Simulation summary

DFT-r2SCAN run on Ru7Al (space group Fm-3m) finished: longitudinal sound speed in the polycrystalline material = 6.678 km/s, isotropic aggregate V_S = 3.657 km/s, Debye temperature Θ_D from the average sound velocity = 508.1 K
rev-vdW-DF2 run on SeO2 (space group Pmc21), -1.5% biaxial strain in the (100) plane (remark: doubtful: it relaxed to a cell whose proportions differ from the given one's by over 8%) finished: median optical excitation energy = 6.250 eV, strain energy E_s = 1.635 meV atom⁻¹, mean in-plane stress σ_∥ (positive = tensile) = -0.901 GPa
DFT-r2SCAN run on Sc4SnAsTe2 (space group P2/m) finished: formation enthalpy = -1.3 eV per atom
SevenNet-l3i5+D3(BJ) (machine-learned potential) run on SrNb2O6 (space group P-31m) finished: atomic volume = 15 Å^3/atom [observed: SrNb2O6 (P21/c): volume 13.18 Å³/atom (diffraction)]
optPBE-vdW run on InAlPSb (space group P2221) (remark: doubtful: the gap is so narrow that the bands may be inverted) finished: average electron effective mass = 0.05 m0
MACE-MPA-0 (machine-learned potential) run on MoGaO4 (space group Cmmm) (remark: doubtful: it relaxed to a cell whose proportions differ from the given one's by over 8%) finished: bulk modulus B = 197 GPa
DFT-r2SCAN run on ordered inverse spinel Zn2TiO4, +1.5% biaxial strain in the (001) plane (remark: doubtful) finished: directionally averaged hole effective mass (harmonic mean) = 1.740 m0
DFT-r2SCAN run on Mn2PdAl3 (space group P4/mmm), no spin finished: calculated band gap = 0.0 eV
r²SCAN+D3(BJ) run on Sn4GeS4Se6 (space group P3m1), +1.2% uniaxial strain along [0001] finished: strain energy E_s = 0.201 meV atom⁻¹, axial stress under uniaxial loading (tensile positive) = 0.310 GPa
DFT-r2SCAN run on Mn2Al3Ga3 (space group C222), -2.4% biaxial strain in the (001) plane finished: density of states within about 0.2 eV of the Fermi energy = 0.258 states/eV per atom, electron spin polarization in an energy window around E_F = 63.70 %, maximum site-projected spin moment = 2.219 μB
SCAN+rVV10 run on GaAl4As4Sb (space group Imm2) finished: calculated smallest direct gap = 1.167 eV
PET-OMat-S (machine-learned potential) run on LiMgLa2Ru2Si4 (space group C222) (remark: without LO-TO splitting) finished: highest optical phonon frequency at Γ = 457 cm⁻¹
PET-OMat-S (machine-learned potential) run on NbIr2Co (space group P4/mmm) finished: bulk modulus B = 267 GPa
HSE06+D3(BJ) run on C2H6Mg (space group P21/c) finished: average electron effective mass = 0.44 m0
SevenNet-0 (machine-learned potential) run on CoNiW2P4 (space group P-3m1) (remark: without LO-TO splitting) finished: highest optical phonon frequency at Γ = 338 cm⁻¹
DFT (LDA) run on In7PAs2Sb4 (space group R3m) finished: calculated band gap = 0.0 eV
DFT-HSE06 run on In2Ga3Al2P7 (space group R3m) finished: formation enthalpy = -0.5 eV per atom
DFT-PBEsol run on Ta3B2 (space group P4/mbm) finished: atomic volume = 12 Å^3/atom
DFT-PBEsol run on AgHg2ScSe2S2 (space group P1) finished: formation enthalpy = -0.6 eV per atom
PBEsol+DMFT run on SrRhIrGe2 (space group I-4m2), +1.5% biaxial strain in the (110) plane finished: calculated band gap = 0.0 eV
DFT-PBEsol run on CdSnTe2 (space group P4/mmm) finished: c13 = 21.86 GPa, c33 = 112.3 GPa, c44 = 14.58 GPa, Poisson's ratio ν_H in the Hill approximation = 0.302, longitudinal sound speed in the polycrystalline material = 3.445 km/s, isotropic aggregate V_S = 1.834 km/s
DFT-HSE06 run on MgSnS2 (space group P4/nmm), on the lattice of MgSnSe2 (remark: doubtful) finished: onset of the high-absorption region (α ≥ 10/μm) = 1.991 eV, imaginary refractive index (589 nm) = 0.780
DFT-PBEsol run on PdIn6 (space group P4/mmm) finished: formation enthalpy = -0.1 eV per atom
DFT (LDA) run on CoPdSi2 (space group Pmc21), on the lattice of PtPdSi2 finished: density of states within about 0.2 eV of the Fermi energy = 0.353 states/eV per atom